Compound; Space group; System; Theory; Remark; Result; observed
Tl2SiF6; Fm-3m; -; DFT-PBEsol; -; "lowest optical phonon at the zone centre (negative if imaginary) 42.19 cm⁻¹; mean electronic relative permittivity 2.665; long-wavelength refractive index (mean over directions) 1.633; birefringence (extraordinary less ordinary index) 0.000"; refractive index = 1.546 (powder, at 589 nm, grain immersion in white light)
CdHgSe2; P-4m2; +1% biaxial strain in the (001) plane; revPBE; -; "energy relative to the unstrained cell 0.654 meV/atom; mean in-plane stress, positive in tension 0.343 GPa"; -
CsCl-type nickel beryllide; -; -; DFT-PBEsol; -; "density 6.519 g/cm³; mean distance to the nearest neighbour 2.238 Å; lattice constant a 2.584 Å; mean distance from the Be site to its 8 nearest neighbours 2.238 Å"; density = 6.25 g/cm³ (B2), a = 2.625 Å (B2)
AlB2P2As; Imm2; uniaxial [010] strain of -3%, laterally clamped; DFT-PBEsol; -; "energy relative to the unstrained cell 11.07 meV/atom; uniaxial stress, positive in tension -8.070 GPa"; -
WTiO4; P2/c; -; DFT-PBEsol; doubtful: the average over energy may be far from the value at the Fermi level itself, and can even change the other way; density of states within about 0.4 eV of the Fermi level 0.328 states/eV per atom; -
ordered Mg0.5Zn0.5Se; R3m; -; DFT-PBEsol; -; "lattice constant a 4.084 Å; lattice constant c 20.13 Å; density 4.242 g/cm³; mean distance to the nearest neighbour 2.473 Å; shortest distance from Se to its first shell of neighbours 2.441 Å; longest distance from Se to its first shell of neighbours 2.577 Å"; -
SrPbZr2O6; Pmm2; under uniaxial strain of -3.6% in the [010] direction; DFT-PBE; -; "longest distance from Pb to its first shell of neighbours 2.517 Å; mean transverse strain 1.589 %"; -
GeC3O8; C2; -; DFT (LDA); -; calculated band gap 4.14 eV; -
ordered In0.25Ga0.75P0.75As0.25; P3m1; -; PBEsol0; -; calculated band gap 2.10 eV; -
L12 NbZn3; Pm-3m; -; DFT-r2SCAN; -; "density of states within about 0.2 eV of the Fermi level 0.328 states/eV per atom; mean Fermi velocity 5.743 10⁵ m/s; shear modulus (Hill average) 79.71 GPa; Young's modulus (Hill average) 199.9 GPa; elastic constant C11 214.1 GPa; elastic constant C12 95.89 GPa"; -
AlN; Fm-3m; -1.6% biaxial strain in the (111) plane; PET-MAD-S 1.6 (machine-learned potential); -; lowest optical phonon at the zone centre (negative if imaginary) 486.8 cm⁻¹; -
TiMo2CN2; P-3m1; -; PET-OMat-S (machine-learned potential); -; formation energy -0.60 eV per atom; -
CrMn2Se3; C2/m; -; MACE-MPA-0 (machine-learned potential); -; formation energy -0.37 eV per atom; -
TiAlCo4; F-43m; -; MACE-MPA-0 (machine-learned potential); -; bulk modulus 193 GPa; -
TiAl2; Cmmm; -; DFT-PBE; without LO-TO splitting; highest zone-center phonon frequency 347 cm⁻¹; -
Ba2LaTaO6; C2/m; +2% biaxial strain in the (001) plane; DFT (LDA); -; calculated smallest direct gap 3.607 eV; -
WMoTe4; -; sheet, -2% uniaxial strain along a shortest lattice vector; DFT-PBEsol; -; transverse strain in the plane 0.804 %; -
Os2MgZn4Ga; R-3m; -; DFT-PBE; -; calculated band gap 0.00 eV; -
TiBi2S6; Fdd2; -0.75% (001) biaxial strain; DFT-PBE; -; volume 35.4 Å³ per atom; -
BiSbSe3; R3m; -; DFT-HSE06; -; calculated band gap 0.51 eV; -
Hf6TaCo3C8; P6/mmm; -; DFT-PBE; -; formation energy -0.03 eV per atom; -
NbMo3C2N2; Pm; -2.4% biaxial strain in the (010) plane, other dimensions held; LAK; -; density of states within about 0.2 eV of the Fermi level 0.262 states/eV per atom; -
epsilon-titanium hydride; I4/mmm; -; DFT-PBE; -; "density 3.842 g/cm³; mean distance to the nearest neighbour 1.915 Å; lattice constant a 3.202 Å; lattice constant c 4.207 Å; mean distance from the Ti site to its 8 nearest neighbours 1.915 Å"; density = 3.9 g/cm³ (tetragonal), a = 4.44 Å (ε, face-centred tetragonal, face-centred tetragonal cell, cathodically formed hydride layer)
chalcopyrite silver aluminum telluride; -; +0.75% (001) biaxial strain; DFT-PBE; -; volume 31.6 Å³ per atom; unstrained AgAlTe2 (I-42d): volume = 29.31 Å³/atom (diffraction)
In4PN3; P-43m; -; PET-OMAD-S (machine-learned potential); -; volume 17.7 Å³ per atom; -
Nb3Mo3PtAl; R3; -; RPBE+SOC; -; density of states within about 0.2 eV of the Fermi level 1.188 states/eV per atom; -
Ti6C5N; P-3m1; -; LAK; -; density of states within about 0.4 eV of the Fermi level 0.175 states/eV per atom; -
PtCu3; Pm-3m; -; DFT-PBEsol; doubtful; "density of states at the Fermi level 0.434 states/eV per atom; mean Fermi velocity 6.037 10⁵ m/s"; -
ZnO; P42/mnm; -1% uniaxial strain along [001]; SevenNet-l3i5 (machine-learned potential); -; volume 13.0 Å³ per atom; unstrained ZnO (P63mc): volume = 11.90 Å³/atom (298 K, diffraction)
PbVO3; P4mm; antiferromagnetic order between adjacent (001) planes; DFT-PBE; doubtful: it includes the strain energy of another functional's geometry; energy relative to the ferromagnetic start 8.36 meV per V atom; -
Cd4HgTe5; I-4; -; LDA (VWN); -; calculated band gap 0.20 eV; Cd4HgTe5 (alloy, F-43m): band gap = 1.05 eV (300 K, optical transmission)
LiAgSn2; P-3m1; -; DFT-PBE; -; "lattice constant a 4.448 Å; lattice constant c 5.456 Å; density 6.257 g/cm³; mean distance to the nearest neighbour 2.782 Å; shortest distance from Ag to its first shell of neighbours 2.728 Å; longest distance from Ag to its first shell of neighbours 2.837 Å"; -